Task: estimate the r²SCAN0 result for AgGeYb [P6̄2m, No. 189].
Answer: magnetic moment per atom 0.3 μ_B/atom

Task: estimate the r²SCAN, corrected for spin-orbit coupling result for sillenite bismuth silicon oxide.
Answer: calculated minimum vertical gap between the valence and conduction bands 2.77 eV

Task: estimate the PBE+D3 result for MnO₄Pb₂ [P4̄2₁c, No. 114].
Answer: Mn spin moment 2.33 Bohr magnetons

Experimentally, BaCrO4 (Pnma) has a formation enthalpy of -1446 kJ/mol, or -2.498 eV per atom.
Task: estimate the revPBE+D3 result for barite-type barium chromate(VI).
Answer: formation enthalpy -2.4 eV per atom

Task: estimate the LAK result for Pb3Bi(PO4)3 [Cc].
Answer: average volume per atom 15 Å³/atom

Task: estimate the PBE+D3 result for Au₂Ge₂La [I4/mmm, No. 139].
Answer: longitudinal sound speed c_l 3.72 km/s, transverse sound velocity v_t 1.88 km/s and T_Debye 228 K

Task: estimate the r²SCAN+D4 result for spinel-type zinc potassium cyanide.
Answer: G (polycrystalline average) 4.15 GPa, isotropic Young's modulus 11.7 GPa, isotropic Poisson's ratio 0.404, elastic constant C11 28.0 GPa, elastic constant C12 16.5 GPa and elastic constant C13 16.5 GPa

Q: What does r²SCAN, corrected for spin-orbit coupling give for Bi₃ClO₄ [C2/c, No. 15]?
A: The formation enthalpy is -1.2 eV per atom.

In experiments on OsS2 (Pa-3), the formation enthalpy is -34.9 kcal/mol (298 K).
Q: What does vdW-DF3-opt2 give for pyrite-type osmium(IV) sulfide [Pa3̄, No. 205]?
A: The formation enthalpy is -0.5 eV per atom.

As measured, TaCl4 (C2/m) has a = 11.898, b = 6.775, c = 8.145 Å (diffraction cell quoted from ICSD 402406, on the paper's own axes).
Task: estimate the rVV10 result for TaCl4 [C2/m].
Answer: lattice constant a 11.725 Å, b 6.846 Å, unit cell dimension c 8.166 Å and β 131.87 °

Measurements on CoCO3 (R-3c) find a bulk modulus of 125 GPa.
Task: estimate the r²SCAN0 result for spherocobaltite (cobalt(II) carbonate).
Answer: bulk modulus 140 GPa

In the lab, CuAlSe2 (I-42d) shows a band gap of 2.7 eV (chalcopyrite, 298 K).
Q: What does AM05 give for chalcopyrite copper aluminium diselenide?
A: The calculated VBM–CBM gap is 1.0 eV.